According to PBEsol, KLiCu$_2$Br$_4$ (I222, no. 23) (uniaxial strain ∥ [010]: -1%) has a volume of 26.7 Å³/atom.
According to PBEsol, Cu$_3$In (P6$_3$/mmc, no. 194) has a volume of 13.6 Å³/atom.
At the LDA (VWN) level, ScBr$_2$I (C2/m, no. 12) shows a calculated band gap of 2.38 eV.
According to vdW-DF3-opt1, ZrTiTe$_4$ (C2/m, no. 12) (pressure: 3 GPa) has a density of states within about 0.2 eV of the Fermi level of 0.387 states/eV per atom.
At the PBEsol level, PdAuZn (I4mm) shows a density of states within about 0.2 eV of the Fermi level of 0.287 states/eV per atom, a mean Fermi velocity of 9.093 10⁵ m/s, a shear modulus (Hill average) of 32.99 GPa, a Young's modulus (Hill average) of 92.80 GPa, an elastic constant C11 of 202.3 GPa and an elastic constant C12 of 137.1 GPa.
At the r2SCAN level, Mg$_2$LaInSi (I4mm, no. 107) shows a lattice constant a of 4.451 Å, a lattice constant c of 12.11 Å, a density of 4.573 g/cm³ and a mean distance to the nearest neighbour of 2.824 Å.
According to MACE-MPA-0 (machine-learned potential), RbKAuAs (Amm2) has a shear modulus (Hill average) of 7.61 GPa, a Young's modulus (Hill average) of 20.36 GPa, an energy relative to the P21/m structure of 3.14 meV/atom, a Poisson's ratio (Hill average) of 0.338, a longitudinal speed of sound in a polycrystal of 2.469 km/s and a transverse speed of sound in a polycrystal of 1.223 km/s.
At the HSE06+D3(BJ) level, Ga$_3$Al$_3$TeSe$_2$S$_3$ (P31m, no. 157) shows a bulk modulus of 37 GPa.
According to vdW-DF3-opt1, MgZrCuZn (F-43m, no. 216) has a calculated band gap of 0.00 eV.
At the PET-OMat-S (machine-learned potential) level, Cs₂I₆Th (#164) shows a formation energy of -1.57 eV/atom.
At the PBEsol level, barium aluminum niobate (Fm-3m, no. 225) (uniaxial strain ∥ [111]: +2.4%, transverse dimensions constant) shows an energy relative to the unstrained cell of 7.382 meV/atom and a uniaxial stress, positive in tension of 7.709 GPa.
At the PBEsol level, Al$_3$GaP$_2$As$_2$ (Amm2, no. 38) (uniaxial strain ∥ [100]: +1.6%, transverse dimensions constant) (remark: doubtful) shows a static dielectric constant of 11.9.
At the r2SCAN+SOC level, Mo$_2$Ag$_2$Cu (I4mm, no. 107) shows a formation energy of 0.43 eV/atom.
According to r2SCAN, AlGa$_4$As$_5$ (R3m, no. 160) (remark: without LO-TO splitting) has a highest zone-center phonon of 376 cm-1.
At the HSE06 level, LaY$_2$NO$_2$ (P-3m1, no. 164) (remark: doubtful: it includes the strain energy of another functional's geometry) shows a formation energy of -2.61 eV/atom.
At the HSE06 level, hcp calcium metal shows a density of states within about 0.4 eV of the Fermi level of 0.975 states/eV per atom.
At the PBEsol level, Cs$_3$RbSb$_2$F$_{10}$ (Amm2, no. 38) shows a highest zone-centre vibration of the computed cell of 515.5 cm⁻¹ and an energy of mixing from Rb2SbF5 and Cs2SbF5 in the Cmcm structure of 0.787 meV/atom.
At the r2SCAN level, YPt2Sn (Fm-3m) shows a volume of 19.5 Å³/atom.
According to PET-OMat-S (machine-learned potential), Ca4Pd4ZnCd (C2/m) (remark: without LO-TO splitting) has a highest zone-center phonon of 203 cm-1.
According to PBEsol, WRhNi4 (F-43m) has a density of states within about 0.2 eV of the Fermi level of 1.037 states/eV per atom, a shear modulus (Hill average) of 135.3 GPa, a Young's modulus (Hill average) of 350.1 GPa, an elastic constant C11 of 458.1 GPa, an elastic constant C12 of 195.2 GPa and an elastic constant C44 of 137.9 GPa.
According to r2SCAN, Na4TlI5 (Immm) has a hole mass (harmonic mean over directions) of 0.674 m_e.
Experimentally, unstrained Co0.25Pt0.75 (Pm-3m) has a saturation moment per atom of 0.7 μB. At the LDA level, L12-ordered CoPt$_3$ (sheared by +2.4% between the [110] and [001] axes) shows a magnetic moment of 0.63 μB/atom.
According to HSE06, Ba$_2$MgIn$_3$ (Cm, no. 8) (+0.75% biaxial strain parallel to (001)) has a volume of 33.5 Å³/atom.
According to r2SCAN, WTiSiC$_3$ (P3m1, no. 156) (remark: without LO-TO splitting) has a highest zone-center phonon of 793 cm-1.